DFT results

Q: What does DFT (PBEsol) give for L10 PdCd?
A: The lattice constant a is 2.9981 Å and the lattice constant c is 3.6649 Å.
Measurements on PdCd (P4/mmm) find a = 3.028, c = 3.631 Å (diffraction).

Q: What does RPBE + dilute-defect thermodynamics give for interstitial Ti in Ti5Si3 (space group P63/mcm) (having pushed one Si off its site) (remark: not checked against measurements)?
A: The effective formation energy at low temperature (stoichiometric crystal) is 2.52 eV.

Task: estimate the transition-state theory on r2SCAN-D4//PBE0-D3(BJ) with Lindemann falloff result for the gas-phase reaction Al(CH3CH(CH2)CH3)Cl2 → AlHCl2 + CH3C(CH2)CH3 (remark: the same calculation in ωB97M-V missed its lab check on main-group rates; the saddle lies below the separated products).
Answer: log10 of the rate constant in s⁻¹ (300 °C, in 100 Pa of N2) 2.9

Task: estimate the hybrid DFT (HSE06) result for W incorporated on the Ta sublattice (W(Ta)) in ferroelectric lithium metatantalate (remark: this charge state isn't settled).
Answer: distance from the W atom to its nearest neighbour, O (charge +1) 1.82 Å, displacement of the W atom from the lattice site (charge +1) 0.01 Å, distance from the W atom to its nearest neighbour, O (charge 0) 1.83 Å, displacement of the W atom from the lattice site (charge 0) 0.04 Å, distance from the W atom to its nearest neighbour, O (charge -1) 1.96 Å and displacement of the W atom from the lattice site (charge -1) 0.07 Å

Q: What does DD-r2SCAN give for O incorporated on the P sublattice (O(P)) in zinc-blende gallium monophosphide (overall spin moment 1 μB when the defect charge is 0, 0 μB when it is -1) (remark: one vibration describes it poorly; from an extrapolated curve; such barriers missed their lab check, and real ones can be far lower)?
A: The classical capture barrier from the configuration-coordinate curves (hole capture at charge -1) is 0.17 eV.

Q: What does PBEsol on r2SCAN geometries give for Ru diffusion by exchange with a vacancy in niobium(III) nitride (NbN) (space group P6̄m2, hexagonal) (substituting for Nb, as a complex with a vacant Nb site) (remark: the same calculation in r2SCAN missed its lab check)?
A: The activation energy of diffusion at a fixed vacancy concentration is 2.23 eV.

Q: What does HISS give for an O vacancy with added H near the interface of amorphous SiO2 on amorphous InGaZnO4 (model 2) (6.6 Å into the amorphous InGaZnO4 from interface 1) (remark: one site in one model; one charge is only metastable; the glass itself may hold the carrier; the passivant doesn't stay bonded at the defect; includes a wider rearrangement of the stack; its depth differs with its charge; the same calculation in HSE06 missed its lab check)?
A: The transition level above valence band of amorphous InGaZnO4 (+3/+1) is 3.58 eV.

Task: estimate the HSE06-D3(BJ)//r2SCAN+rVV10 result for tetrakis(ethylmethylamido)hafnium adsorbed on a full inhibitor layer of butylphosphonic acid (bound by BuPO3H2 + OH* → PC4H10O3* + H2O; 3.4 per nm²) on amorphous SiO₂ film surface with an areal OH density of 4.1/nm² (1.45 nm² supercell) (remark: not checked against measurements; one patch of a glass that a learned potential made; the slab has a lower form).
Answer: molecular adsorption energy (negative if bound) -1.01 eV